First-principles data

| Compound | Symmetry | Case | Functional | Remark | Result | experiment |
|---|---|---|---|---|---|---|
| IrSb | P63mc, #186 | - | PET-MAD-S 1.6 (machine-learned potential) | - | lowest zone-center optical phonon frequency (negative if imaginary) 19.36 cm⁻¹ | - |
| GaAl4N5 | I4/m, #87 | uniaxially strained by -4.5% along [100] | mTASK | - | m_h* (harmonic average over directions) 0.553 m_0 | - |
| PbS2 | P4/nmm | on the lattice of NpS2 | PET-OMat-S (machine-learned potential) | without LO-TO splitting | highest-frequency Γ mode without LO–TO splitting 252 cm⁻¹ | - |
| TaPtCoZn | F-43m, #216 | - | PBEsol+SOC | not the ground state | magnetic moment 0.37 μB per atom | - |
| MgVO3 | Cmcm, #63 | -3% equibiaxial strain in (010) | DFT-r2SCAN | - | reflectivity at 589 nm 15.29 %; 589 nm refractive index 2.274; imaginary part of the refractive index at 589 nm 0.135; 193 nm refractive index 1.924 | - |
| NaTaI6 | C2/m, #12 | (010) plane strained biaxially by +2%, remaining dimensions unchanged | rev-vdW-DF2 | - | computed smallest direct gap 0.904 eV | - |
| MgAsP | C222, #21 | under +0.75% shear between [001] and [010] | DFT-HSE06 | - | computed smallest direct gap 1.758 eV; median of the optical transition energies 4.961 eV; total energy per atom referenced to zero strain 0.122 meV per atom; tangential stress 0.228 GPa | - |
| CdI2-type MgI2 | - | - | rev-vdW-DF2 | - | average volume per atom 34.2 Å3/atom | volume = 34.18 Å³/atom (150 K, diffraction) |
| Ca2Ga2O5 | Ima2, #46 | +2% equibiaxial strain in (001) | TASK | - | computed energy band gap 3.57 eV | - |
| SnSe | I4/mmm, #139 | at the lattice parameters of PbSe | DFT-HSE06 | - | computed energy band gap 0.68 eV | unstrained SnSe (orthorhombic distorted rocksalt): band gap = 0.9 eV |
| B8 MgTe | - | +4.5% equibiaxial strain in (0001) | DFT-HSE06 | - | m_e* 0.27 m_0 | - |
| CO2-III | - | at 4 GPa | HSE06+D3 | - | maximum distance from O to its first-shell neighbors 1.160 Å; volumetric strain -21.97 % | - |
| TaMoIr2Co4 | Cmmm, #65 | - | PET-OMat-S (machine-learned potential) | without LO-TO splitting | highest-frequency Γ mode without LO–TO splitting 241 cm⁻¹ | - |
| Ir2NiCuAl6 | Amm2 | - | WC | - | computed energy band gap 0.00 eV | - |
| C7H5P | Pc, #7 | at the lattice parameters of C7H5As | optB88-vdW | doubtful | m_h* (harmonic average over directions) 3.914 m_0 | - |
| Nb3MoRu2 | P4/mmm | -1.5% uniaxial strain along [001] | DFT-r2SCAN | - | mean ε_trans 0.445 % | - |